## LiIr₂AgO₆ [R3, No. 146], -1% uniaxial strain along [11-20]
BEEF-vdW results
density of electronic states g(E) within roughly 0.2 eV on either side of the Fermi level: 0.644 states/eV per atom

## FePt₁₂In₃ [P4/mmm, No. 123]
HSE06 hybrid DFT results
net magnetic moment μ: 0.45 μ_B/atom

## TaCo2Al [Fm-3m], +2% biaxial strain in the (110) plane
OFR2 results
net magnetic moment μ: 0.50 μ_B/atom
experiment: unstrained TaCo2Al (Fm-3m): saturation moment per atom 0.375 μB

## M'-LuTaO₄ [P2/c, No. 13], +2% biaxial strain in the (100) plane
GGA-PBEsol results
harmonic mean of the directional hole effective masses: 1.418 m_e
ΔE vs. the undeformed cell: 6.559 meV/atom
mean in-plane stress (negative in compression): 4.305 GPa

## BaNa₂GeSSe₃ [Cm, No. 8], -1% biaxial strain in the (001) plane
r2SCAN meta-GGA results
V/N: 26.5 Å^3/atom

## CoAu₂In₂ [P3m1, No. 156]
GGA-PBEsol results
bulk elastic modulus: 115 GPa

## Ru₃PtGa₄ [R3̄m, No. 166]
GGA-PBEsol results
enthalpy of formation: -0.45 eV atom⁻¹

## monoclinic NbTe₂ [C2/m, No. 12], +2.25% uniaxial strain along [010], other dimensions held
TASK results
density of electronic states g(E) within roughly 0.2 eV on either side of the Fermi level: 0.397 states/eV per atom

## GeSb2SeTe3 [Pm], -3% biaxial strain in the (001) plane, other dimensions held
rev-vdW-DF2 results
computed bandgap: 0.00 eV

## Kr [P6₃/mmc, No. 194], +2% uniaxial strain along [1-100]
rVV10 results
V/N: 42.5 Å^3/atom

## Cu₃SbSe₄ [I4̄2m, No. 121]
GGA-PBEsol results
V/N: 22.1 Å^3/atom
experiment: volume 22.59 Å³/atom (diffraction)

## NiCu₅ [Cmmm, No. 65], at 10 GPa
HISS results
density of electronic states g(E) within roughly 0.2 eV on either side of the Fermi level: 0.210 states/eV per atom

## Hf₃Pd₂Al₃ [P6̄2m, No. 189], -3% uniaxial strain along [1-100], other dimensions held
HSE12s results
density of electronic states g(E) within roughly 0.2 eV on either side of the Fermi level: 0.442 states/eV per atom
ΔE vs. the undeformed cell: 10.53 meV/atom
uniaxial stress (+ tensile, − compressive): -6.338 GPa

## AgCuMgSiSe₄ [I4̄, No. 82]
r2SCAN meta-GGA results
V/N: 23.4 Å^3/atom

## Fe₂PtCo₂NiGa₂ [P4̄m2, No. 115]
SevenNet-l3i5 (machine-learned potential) results
bulk elastic modulus: 171 GPa

## Li₂MgBr₄ [Cmmm, No. 65]
AM05 results
computed bandgap: 4.62 eV

## TiNbMoAl2 [P-1], -1% uniaxial strain along [001]
GGA-PBEsol results
density of electronic states g(E) within roughly 0.2 eV on either side of the Fermi level: 0.763 states/eV per atom
ΔE vs. the undeformed cell: 0.761 meV/atom
uniaxial stress (+ tensile, − compressive): -1.453 GPa

## Nb₂MoReSe₈ [P3m1, No. 156], -3% biaxial strain in the (0001) plane
r²SCAN+rVV10 results
V/N: 20.4 Å^3/atom

## Y₅Sn₃N₈ [R3̄m, No. 166]
PET-MAD-S 1.6 (machine-learned potential) results
V/N: 14.3 Å^3/atom

## In₂Ga₂PSb₃ [R3̄m, No. 166]
HSE06 hybrid DFT results
V/N: 23.9 Å^3/atom

## CaTiP₂O₈ [C2/m, No. 12], +2.4% biaxial strain in the (100) plane
SevenNet-l3i5 (machine-learned potential) results
V/N: 13.2 Å^3/atom

## MnS [I4̄m2, No. 119]
v2-sregTM results
net magnetic moment μ: 0.00 μ_B/atom

## CdI2-type HfSe₂
HSE06+D3(BJ) results
computed bandgap: 0.77 eV
experiment: band gap 1.24 eV (300 K, transmittance and thermoreflectance)

## Pd₃NiAu₂ [P4/mmm, No. 123]
GGA-PBEsol results
Debye temperature from elastic constants: 264.3 K